Calculated properties

ordered Sc₀.₅In₀.₅N in R3̄m, No. 166, at 4 GPa
functional: PBEsol
relative change in volume ΔV/V0: -1.934 %

Al2 Ga2 La1 in I4/mmm, No. 139
functional: LDA
remark: doubtful: it includes the strain energy of another functional's geometry
formation energy: -0.52 eV atom⁻¹

Nb1 S8 W3 in R3̄m, No. 166
functional: GFN1-xTB (tight binding)
N(E) within ~0.4 eV of EF: 0.463 states/eV per atom
Hill-averaged shear modulus GH: 28.02 GPa
polycrystalline Young's modulus (Hill): 71.44 GPa
c11: 141.9 GPa
c12: 15.36 GPa
c13: 18.49 GPa

lithium niobite in R3m, No. 160
functional: PBEsol
cell volume per atom: 9.5 A^3/atom
lab value: LiNbO2 (P63/mmc): volume = 9.66 Å³/atom (diffraction)

BaSr2NiSi2O8 in P-3m1
functional: PBEsol+U+SOC
max. atomic spin moment ms: 1.833 μ_B
maximum absolute local orbital moment: 0.192 μ_B

Ag1 Au1 In2 in Amm2, No. 38
functional: rev-vdW-DF2
calculated band-gap energy: 0.00 eV

As2 Ca1 Co1 Ru1 in I4̄m2, No. 119
functional: BEEF-vdW
formation energy: -0.55 eV atom⁻¹

Co1 Mn3 Ni2 in P4/mmm, No. 123
functional: r2SCAN
N(E) within ~0.4 eV of EF: 0.313 states/eV per atom
spin polarization around the Fermi energy: 39.76 %
highest zone-center phonon frequency of the computed cell: 301.9 1/cm
max. atomic spin moment ms: 3.751 μ_B

Au2 K1 P1 Se4 in I222, No. 23, at 4.5 GPa
functional: HSE06
longest P–neighbour distance in the first coordination sphere: 2.209 Å
relative change in volume ΔV/V0: -17.68 %

Al1 Ga2 Sb3 in C222₁, No. 20
functional: LDA
formation energy: -0.17 eV atom⁻¹

Hf3 Si2 in P4/mbm, No. 127, -0.5% biaxial strain in the (001) plane
functional: HSE06
N(E) within ~0.2 eV of EF: 0.464 states/eV per atom
E(ε) − E(0): 0.897 meV per atom
mean in-plane normal stress in the tension-positive convention: -1.644 GPa

cobalt monoboride in Pnma, No. 62, +3% biaxial strain in the (010) plane
functional: PBEsol
remark: without LO-TO splitting
highest-frequency Γ mode without LO–TO splitting: 763 1/cm

As1 Au1 Sr1 in Cmcm, No. 63
functional: PBEsol
crystal density: 7.886 g/cm³
nearest-neighbor distance averaged over all atoms: 2.701 Å
mean bond length at the As site for 2-fold coordination: 2.489 Å

Pb5SSe3Te in I4mm
functional: HSE06
calculated band-gap energy: 0.84 eV

Al2 As3 In2 P1 in P3m1, No. 156
functional: CAM-B3LYP
cell volume per atom: 24.9 A^3/atom

Ti2ZnSb3 in P-4m2
functional: PBEsol
cell volume per atom: 19.6 A^3/atom